Computed values

formula	space group	case	functional	remark	result	experiment
AuCu3-type YIn3	Pm-3m	on the lattice of YSn3	GGA-PBEsol	-	EPC constant λ 0.539; 300 K electron mean free path 8.387 nm	-
N1 Zr1	Fm-3m, cubic	using the TiN cell parameters	GGA-PBEsol	-	EPC constant λ 0.510; 300 K electron mean free path 12.55 nm	-
rock-salt TaC	-	at 4 gigapascals	r²SCAN	-	EPC constant λ 0.944; 300 K electron mean free path 3.832 nm	TaC (Fm-3m) at ambient pressure: electron–phonon coupling constant 0.62
purple plague (AuAl2)	Fm-3m	-	r²SCAN	-	EPC constant λ 0.348; 300 K electron mean free path 18.61 nm	-
B2 IrAl	Pm-3m, cubic	at 2 gigapascals	r²SCAN	-	EPC constant λ 0.096; 300 K electron mean free path 126.3 nm	-
N1 Ti1	-	-	r²SCAN	-	EPC constant λ 0.761; 300 K electron mean free path 3.706 nm	-
B2 PdCu	Pm-3m	at 5 GPa	GGA-PBEsol	-	EPC constant λ 0.110; 300 K electron mean free path 28.20 nm	-
hcp Mg	P63/mmc	-	r²SCAN	doubtful	EPC constant λ 0.230	electron–phonon coupling constant 0.29 (hcp, tunnelling, proximity tunnel effect)
AuIn2	Fm-3m	+2% uniaxial strain along [110]	GGA-PBEsol	-	EPC constant λ 0.399; 300 K electron mean free path 15.10 nm	-
hexagonal HfB2	-	-	GGA-PBEsol	doubtful	EPC constant λ 0.123	-
Al	-	at 5 gigapascals	r²SCAN	-	EPC constant λ 0.314; 300 K electron mean free path 34.11 nm	Al (Fm-3m) at ambient pressure: electron–phonon coupling constant 0.4 (approximate)
fluorite-type CoSi2	Fm-3m	at 8 GPa	r²SCAN	-	EPC constant λ 0.363; 300 K electron mean free path 12.28 nm	-
C15 ZrMo2	-	at 10 gigapascals	GGA-PBEsol	-	EPC constant λ 0.292; 300 K electron mean free path 9.930 nm	-
CaF2-type NiSi2	-	-	r²SCAN	-	EPC constant λ 0.271; 300 K electron mean free path 14.16 nm	-
Ta	Im-3m, cubic	-	GGA-PBEsol	-	EPC constant λ 0.940; 300 K electron mean free path 3.724 nm	electron–phonon coupling constant 0.65
K	Im-3m	-2.4% biaxial strain in the (110) plane	r²SCAN	-	EPC constant λ 0.093; 300 K electron mean free path 74.67 nm	unstrained K (Im-3m): electron–phonon coupling constant 0.13 (empirical, from tunnelling, Tc and specific heat)
B2 MgY	-	-	r²SCAN	-	EPC constant λ 0.386; 300 K electron mean free path 4.069 nm	-
In	I4/mmm, tetragonal	uniaxial strain ∥ [100]: +2%	GGA-PBEsol	-	EPC constant λ 0.956; 300 K electron mean free path 9.124 nm	unstrained In (I4/mmm): electron–phonon coupling constant 0.69 (by McMillan's formula, inverted McMillan formula from Tc and the Debye temperature)
PtSn2	Fm-3m	on the lattice of PtAl2	GGA-PBEsol	-	EPC constant λ 0.331; 300 K electron mean free path 15.62 nm	-
Au	Fm-3m	-1.5% biaxial strain in the (110) plane	GGA-PBEsol	-	EPC constant λ 0.164; 300 K electron mean free path 37.03 nm	unstrained Au (Fm-3m): electron–phonon coupling constant 0.13 (femtosecond pump-probe reflectivity)
Li1 Mg1	Cmme, orthorhombic	superlattice, 2/2 stacking	r²SCAN	-	EPC constant λ 0.296; 300 K electron mean free path 17.96 nm	-
hexagonal VB2	-	under +2.25% shear between [0001] and [11-20]	r²SCAN	-	EPC constant λ 0.321; 300 K electron mean free path 9.352 nm	-
NaCl-type LuS	-	-	GGA-PBEsol	doubtful	EPC constant λ 0.724	-
La1 Se1	Fm-3m, cubic	using the LaS cell parameters	GGA-PBEsol	-	EPC constant λ 0.356; 300 K electron mean free path 8.977 nm	unstrained La1 Se1 (Fm-3m): electron–phonon coupling constant 0.42 (by McMillan's formula, quoted in Table S2 with specific-heat data)
Si1 Ta1 Zr1	Ima2, orthorhombic	-	r²SCAN	-	EPC constant λ 0.364; 300 K electron mean free path 5.695 nm	-
antifluorite Ir2P	-	-	r²SCAN	-	EPC constant λ 0.244; 300 K electron mean free path 24.35 nm	-
Ti	P6/mmm, hexagonal	uniaxial strain ∥ [1-100]: -1%	GGA-PBEsol	-	EPC constant λ 0.481; 300 K electron mean free path 3.196 nm	unstrained Ti (P63/mmc): electron–phonon coupling constant 0.38 (by McMillan's formula, from Tc and Debye temperature, mu* = 0.13)
CaCuO2	P4/mmm	+2% biaxial strain in the (100) plane	GGA-PBEsol	-	EPC constant λ 0.123; 300 K electron mean free path 26.39 nm	-
rock-salt LaS	Fm-3m	-	r²SCAN	-	EPC constant λ 0.421; 300 K electron mean free path 6.526 nm	-
Si4 Ta1 W1	Cmmm, orthorhombic	-	GGA-PBEsol	-	EPC constant λ 0.203; 300 K electron mean free path 15.62 nm	-
AuCu3-type ScGa3	-	using the ScAl3 cell parameters	GGA-PBEsol	-	EPC constant λ 0.590; 300 K electron mean free path 7.872 nm	unstrained ScGa3 (Pm-3m): electron–phonon coupling constant 0.45 (by McMillan's formula, inverted McMillan formula from Tc and the Debye temperature)
rhombohedral Sb	R-3m, rhombohedral	(10-10) plane strained biaxially by -2.25%	GGA-PBEsol	doubtful	EPC constant λ 0.212; 300 K electron mean free path 23.16 nm	-